formula & space group & case & functional & remark & result & experimental value \\
\hline
Ge$_{4}$C & R3m & +2% (0001) biaxial strain & AM05 & - & calculated band gap 0.00 eV & - \\
BaMgSn & P4/nmm & - & PET-OMat-S (machine-learned potential) & - & volume 33.7 Å³/atom & - \\
Cd$_{3}$Hg$_{2}$ZnS$_{6}$ & P3m1 & - & DFT-LDA & doubtful: the gap is so narrow that the bands may be inverted & electron effective mass 0.05 m_e & - \\
IrCo$_{2}$AlGa$_{2}$ & I4mm & - & r²SCAN & - & volume 12.3 Å³/atom & - \\
AlBAs$_{2}$ & P$\bar{4}$m2 & +1% (001) biaxial strain & HSE & - & calculated band gap 1.42 eV & - \\
AlB2-type TaB2 & P6/mmm & - & N12 & - & calculated band gap 0.00 eV & band gap = 0 eV (metallic, no gap) \\
Rb$_{2}$CuAgZn$_{2}$Se$_{4}$ & C2/m & - & DFT-LDA & - & electron effective mass 0.22 m_e & - \\
MgOF & C2/m & - & r²SCAN & - & density 3.334 g/cm³; mean distance to the nearest neighbour 1.853 Å; lattice constant a 6.786 Å; lattice constant b 3.257 Å; lattice constant c 5.364 Å; β of the conventional cell 94.66 ° & - \\
AlB2-type NbB2 & P6/mmm & +1.6% biaxial strain in the (10-10) plane, other dimensions held & PBEsol+SOC & - & density of states within about 0.2 eV of the Fermi level 0.352 states/eV per atom; mean Fermi velocity 7.992 10⁵ m/s; energy relative to the unstrained cell 10.26 meV/atom; mean in-plane stress, positive in tension 10.90 GPa & - \\
In$_{2}$Al$_{3}$N$_{3}$P$_{2}$ & R3m & - & GGA-PBEsol & - & elastic Debye temperature 422.6 K & - \\
Cd3BeSeTe3 & Pmm2 & - & ωB97X & - & volume 30.3 Å³/atom & - \\
Sc$_{4}$Ga$_{3}$N$_{7}$ & R3m & in the Sc$_{4}$In$_{3}$N$_{7}$ lattice & r²SCAN & - & mean distance to the nearest neighbour 2.274 Å; mean distance from the Ga site to its 6 nearest neighbours 2.253 Å & - \\
Y$_{3}$ScC$_{2}$S$_{2}$ & P3m1 & - & TPSS & - & density of states within about 0.2 eV of the Fermi level 0.041 states/eV per atom & - \\
Ca2Pd3Sn2 & R3m & - & GGA-PBEsol & without LO-TO splitting & highest zone-center phonon 241 cm-1 & - \\
NaH$_{3}$N$_{3}$C$_{3}$O$_{3}$Cl & R3m & - & HISS & - & calculated band gap 7.14 eV & - \\
VNi$_{2}$Si$_{3}$ & P$\bar{4}$m2 & - & r²SCAN & - & volume 13.2 Å³/atom & - \\
YAgSe$_{2}$ & C2/m & - & PET-OMAD-S (machine-learned potential) & - & bulk modulus 43 GPa & - \\
Sn4AsIBr4 & Cm, monoclinic & - & HSE & - & density 4.604 g/cm³; mean distance to the nearest neighbour 2.946 Å; lattice constant a 19.40 Å; lattice constant b 4.338 Å; lattice constant c 8.812 Å; β of the conventional cell 104.3 ° & - \\
Be$_{8}$Se$_{7}$O & P3m1 & - & PET-OMAD-S (machine-learned potential) & - & mean lattice thermal conductivity at 300 K 20.85 W/(m K); lattice thermal conductivity across the c axis at 300 K 19.68 W/(m K); lattice thermal conductivity along the c axis at 300 K 23.18 W/(m K); mean lattice thermal conductivity at 300 K with a single isotope of each element 23.45 W/(m K) & - \\
BaSiTeO$_{6}$ & P$\bar{6}$c2 & - & r²SCAN & - & static dielectric constant 8.8 & - \\
Zn$_{4}$SeS$_{2}$Te & Cm & +3.6% [100] uniaxial strain & PET-OMat-S (machine-learned potential) & - & volume 23.7 Å³/atom & - \\
niobium monosulfide & P$\bar{6}$m2 & - & SCAN & - & volume 15.8 Å³/atom & volume = 15.55 Å³/atom (diffraction) \\
BiInK2I4Br2 & P1 & - & MVS & - & electron effective mass 0.38 m_e & - \\
Au3TaSe4 & P-43m & - & HSE & - & electron effective mass 0.24 m_e & - \\
osmium disilicide & P4/mmm & - & RPA@PBEsol & doubtful: it includes the strain energy of another functional's geometry & formation energy -0.16 eV/atom & OsSi2 (Cmce): formation enthalpy = -114.7 kJ/mol \\
Mg$_{2}$HfTiO$_{6}$ & R3 & -1.5% [0001] uniaxial strain & SevenNet-0 (machine-learned potential) & - & volume 11.0 Å³/atom & - \\
InGa$_{3}$As$_{4}$ & Pmm2 & -0.5% (010) biaxial strain & vdW-DF3-opt2 & - & calculated band gap 0.00 eV & In0.25Ga0.75As (alloy, F-43m): band gap = 1.18 eV (film, strained on GaAs, optical measurement) \\
Sc$_{2}$HfAg & P4/mmm & - & PET-OMat-S (machine-learned potential) & without LO-TO splitting & highest zone-center phonon 176 cm-1 & - \\
RhCu$_{2}$Al$_{3}$ & P$\bar{3}$m1 & - & GGA-PBEsol & - & volume 13.0 Å³/atom & - \\
Nb$_{2}$Mo$_{3}$ & R$\bar{3}$m & - & r²SCAN & without LO-TO splitting & highest zone-center phonon 245 cm-1 & - \\
Na2GeMoN4 & I-4 & +1.6% uniaxial strain along [001] & GGA-PBEsol & - & volume 14.2 Å³/atom & - \\
KCo$_{2}$P$_{2}$ & I4/mmm & - & vdW-DF3-opt2 & - & volume 17.2 Å³/atom & - \\